La9Mg5Al2 (space group P4/mmm) was studied in DFT (r2SCAN), where its volume per atom equals 31.3 Å³/atom. orthorhombic plumbous hydroxide (space group No. 31) was studied in r2SCAN+rVV10, where its volume per atom equals 12.1 Å³/atom. Within DFT (r2SCAN), cubic CaPt3S4 (calcium platinum sulfide) (space group No. 223) is found to have a volume per atom of 18.2 Å³/atom. Co2NiPt (space group P42/mmc) was studied in DFT (r2SCAN), where its volume per atom equals 12.1 Å³/atom. triclinic Zr2NbBr6 (zirconium niobium bromide) (space group No. 2) (no spin) was studied in r2SCAN+rVV10, where its volume per atom equals 26.6 Å³/atom. HfTa2O4N2 (space group C2/c) was studied in DFT-PBE, where its volume per atom equals 11.7 Å³/atom. Within HSEsol, hexagonal LiSrAs (lithium strontium arsenide) (space group No. 187) is found to have a volume per atom of 23.4 Å³/atom. When LiSrAs (Pnma) is measured, the volume is 23.13 Å³/atom (295 K, diffraction). trigonal Ni2ZnGaGe (nickel zinc gallium germanide) (space group No. 156) was studied in DFT (r2SCAN), where its volume per atom equals 13.5 Å³/atom. rhombohedral Rb-Sr-Bi compound RbSrBi (space group No. 166) was studied in DFT (r2SCAN), where its volume per atom equals 48.4 Å³/atom. Within r2SCAN+D4, (C2H6O)(Cl2) (space group P2/c) is found to have a volume per atom of 12.0 Å³/atom. tetragonal CsCoFeO4 (cesium cobalt iron oxide) (space group No. 82) was studied in r2SCAN+rVV10, where its volume per atom equals 19.7 Å³/atom. Within r2SCAN+D4, triclinic NH3S2Cl2 (space group No. 1) is found to have a volume per atom of 17.4 Å³/atom. Within DFT (r2SCAN), orthorhombic NiTaS2 (nickel tantalum sulfide) (space group No. 62) (no spin) is found to have a volume per atom of 15.8 Å³/atom. cubic RbFeCl3 (rubidium iron chloride) (space group No. 214) was studied in DFT (r2SCAN), where its volume per atom equals 24.7 Å³/atom. triclinic CsOsO3F3 (space group No. 2) was studied in r2SCAN+rVV10, where its volume per atom equals 16.7 Å³/atom. Within DFT (r2SCAN), Ta4CN3 (space group Pm-3m) is found to have a volume per atom of 10.7 Å³/atom. Within DFT (r2SCAN), hexagonal CsCdAs (cesium cadmium arsenide) (space group No. 194) is found to have a volume per atom of 35.2 Å³/atom. LiMg2MnTe4 (space group I-42m) was studied in DFT-PBE, where its volume per atom equals 32.5 Å³/atom. rhombohedral NaCd4As3 (sodium cadmium arsenide) (space group No. 166) was studied in DFT (r2SCAN), where its volume per atom equals 24.6 Å³/atom. When it is measured, the volume is 24.12 Å³/atom (200 K, diffraction). trigonal MgB2H2 (space group No. 164) was studied in DFT-PBE, where its volume per atom equals 6.9 Å³/atom. cubic FeV2O4 (iron vanadium oxide) (space group No. 227) was studied in DFT-PBE, where its volume per atom equals 10.6 Å³/atom. In the lab, it shows a volume of 10.79 Å³/atom (diffraction). tetragonal Lu-Sc-Cu-Ga compound LuScCuGa (space group No. 129) was studied in DFT-PBEsol, where its volume per atom equals 18.5 Å³/atom. Within DFT (r2SCAN), cubic LiCo2S4 (lithium cobalt sulfide) (space group No. 227) is found to have a volume per atom of 15.6 Å³/atom. Within DFT (r2SCAN), Tm2O2Se (space group P63/mmc) is found to have a volume per atom of 16.4 Å³/atom. tetragonal Na4Li6Cr5F24 (sodium lithium chromium fluoride) (space group No. 81) was studied in r2SCAN+U, where its volume per atom equals 10.8 Å³/atom. rhombohedral Mn-Co-Al compound Mn6CoAl3 (space group No. 166) was studied in DFT (r2SCAN), where its volume per atom equals 13.7 Å³/atom. Within r2SCAN+rVV10, rhombohedral Rb2CuInCl6 (rubidium copper indium chloride) (space group No. 166) is found to have a volume per atom of 25.7 Å³/atom. V2MoFe2Be18 (space group Fd-3m) was studied in DFT (r2SCAN), where its volume per atom equals 9.4 Å³/atom. Within r2SCAN+rVV10, orthorhombic CsMnAuSe2 (cesium manganese gold selenide) (space group No. 67) is found to have a volume per atom of 28.0 Å³/atom. triclinic NH4HPBr3 (space group No. 2) was studied in r2SCAN+D4, where its volume per atom equals 17.8 Å³/atom. Ag2VO4 (space group P-1) was studied in DFT (r2SCAN), where its volume per atom equals 13.8 Å³/atom. Within DFT-PBE, hexagonal elemental manganese (space group No. 191) is found to have a volume per atom of 11.1 Å³/atom. As measured, Mn (I-43m) has a volume of 12.20 Å³/atom (diffraction).